Calculated properties

FeAs2 [Pnnm], at 2 GPa by PET-OMAD-S (machine-learned potential) → VRH shear modulus G 92.95 GPa, aggregate Young's modulus Y (VRH) 231.5 GPa, Poisson's ratio (Voigt–Reuss–Hill average) 0.245, polycrystalline P-wave velocity 5.934 km/s, polycrystalline shear wave velocity 3.449 km/s, Debye temperature from elastic wave velocities 466.5 K [expt.: FeAs2 (Pnnm) at ambient pressure: Debye temperature = 510 K (single crystal, calorimetric, specific heat)]
B2Ga2Al3Sb7 [R3m, rhombohedral] by PET-OMat-S (machine-learned potential) → VRH shear modulus G 30.68 GPa, aggregate Young's modulus Y (VRH) 77.25 GPa, C11 93.03 GPa, C12 31.13 GPa, C13 28.80 GPa, C33 119.7 GPa
V4Se4BrCl3 [Cm] by rVV10 → VRH shear modulus G 18.84 GPa, aggregate Young's modulus Y (VRH) 47.51 GPa, highest Gamma-point phonon wavenumber of the calculated cell 320.4 cm^-1, highest spin moment of any atom 1.892 Bohr magnetons, Poisson's ratio (Voigt–Reuss–Hill average) 0.261
ordered Cs0.25Rb0.75Sr0.5Ca0.5As [Fmm2, orthorhombic] by SevenNet-l3i5 (machine-learned potential) → VRH shear modulus G 5.60 GPa, aggregate Young's modulus Y (VRH) 15.02 GPa, highest Gamma-point phonon wavenumber of the calculated cell 189.8 cm^-1, enthalpy of mixing ΔH_mix from the P-4m2 end members Rb2SrCaAs2 and Cs2SrCaAs2 1.391 meV per atom, Poisson's ratio (Voigt–Reuss–Hill average) 0.342, polycrystalline P-wave velocity 2.635 km/s
Ba2Bi2O7 [Imma, orthorhombic] by SevenNet-l3i5 (machine-learned potential) → VRH shear modulus G 47.63 GPa, aggregate Young's modulus Y (VRH) 120.9 GPa, Poisson's ratio (Voigt–Reuss–Hill average) 0.269, polycrystalline P-wave velocity 4.625 km/s, polycrystalline shear wave velocity 2.601 km/s, Debye temperature from elastic wave velocities 333.4 K
CsMg4As3 [P4/mmm, tetragonal] by PET-OMAD-S (machine-learned potential) → VRH shear modulus G 18.40 GPa, aggregate Young's modulus Y (VRH) 45.41 GPa, C11 71.52 GPa, C12 18.85 GPa, C13 13.73 GPa, C33 35.99 GPa
HfTiSn2C4 [P3m1] by PET-MAD-S 1.6+D3(BJ) (machine-learned potential) → VRH shear modulus G 61.35 GPa, aggregate Young's modulus Y (VRH) 162.3 GPa, C11 259.8 GPa, C12 119.3 GPa, C13 91.08 GPa, C33 251.1 GPa
K4ICl7 [P1] by PET-OMAD-S (machine-learned potential) → VRH shear modulus G 4.67 GPa, aggregate Young's modulus Y (VRH) 12.38 GPa, highest Gamma-point phonon wavenumber of the calculated cell 360.6 cm^-1, enthalpy of mixing ΔH_mix from the C2/m end members KCl2 and KI2 47.99 meV per atom, Poisson's ratio (Voigt–Reuss–Hill average) 0.325, polycrystalline P-wave velocity 2.861 km/s
MnGa2O4 [I-4] by PBEsol → VRH shear modulus G 27.64 GPa, aggregate Young's modulus Y (VRH) 75.19 GPa, C11 108.4 GPa, C12 83.46 GPa, C13 79.04 GPa, C33 106.4 GPa
ordered AlAs0.25Sb0.75 [P3m1, trigonal] by PET-OMAD-S (machine-learned potential) → VRH shear modulus G 29.17 GPa, aggregate Young's modulus Y (VRH) 74.20 GPa, C11 95.28 GPa, C12 38.82 GPa, C13 26.66 GPa, C33 113.5 GPa
Na2RuO2Cl4 [I4/mmm] by PBEsol → VRH shear modulus G 9.64 GPa, aggregate Young's modulus Y (VRH) 24.68 GPa, C11 44.04 GPa, C12 14.70 GPa, C13 7.74 GPa
ordered Ge0.25Sn0.75O2 [Pmmm, orthorhombic] by PBEsol → VRH shear modulus G 92.11 GPa, aggregate Young's modulus Y (VRH) 239.2 GPa, Poisson's ratio (Voigt–Reuss–Hill average) 0.299, polycrystalline P-wave velocity 6.935 km/s, polycrystalline shear wave velocity 3.716 km/s, Debye temperature from elastic wave velocities 546.6 K
TaMoPt2Al4 [Pmmm, orthorhombic] by PET-OMAD-S (machine-learned potential) → VRH shear modulus G 64.10 GPa, aggregate Young's modulus Y (VRH) 171.7 GPa, Poisson's ratio (Voigt–Reuss–Hill average) 0.340, polycrystalline P-wave velocity 4.957 km/s, polycrystalline shear wave velocity 2.443 km/s, Debye temperature from elastic wave velocities 331.3 K
SiO2 (silicon dioxide) [C2221, orthorhombic], at 4 GPa by PET-OMAD-S (machine-learned potential) → VRH shear modulus G 24.87 GPa, aggregate Young's modulus Y (VRH) 60.93 GPa, Poisson's ratio (Voigt–Reuss–Hill average) 0.225, polycrystalline P-wave velocity 5.236 km/s, polycrystalline shear wave velocity 3.119 km/s, Debye temperature from elastic wave velocities 437.1 K [expt.: SiO2 (amorphous) at ambient pressure: Young's modulus = 70 GPa (bulk), Poisson's ratio = 0.17 (glass), longitudinal speed of sound = 5.9 km/s, Debye temperature = 498.5 K (298 K, from elastic constants, ultrasonic pulse); SiO2 (amorphous, fused silica) at ambient pressure: transverse speed of sound = 3763 m/s; SiO2 (amorphous, glass) at ambient pressure: shear modulus = 31 GPa]
CaYSbS [R3m, rhombohedral] by PET-OMat-S (machine-learned potential) → VRH shear modulus G 30.88 GPa, aggregate Young's modulus Y (VRH) 77.02 GPa, C11 86.69 GPa, C12 29.66 GPa, C13 34.98 GPa, C33 84.54 GPa
FePtSi2 [P4/mmm, tetragonal] by MACE-MPA-0 (machine-learned potential) → VRH shear modulus G 17.23 GPa, aggregate Young's modulus Y (VRH) 50.43 GPa, C11 263.6 GPa, C12 192.6 GPa, C13 224.0 GPa, C33 291.5 GPa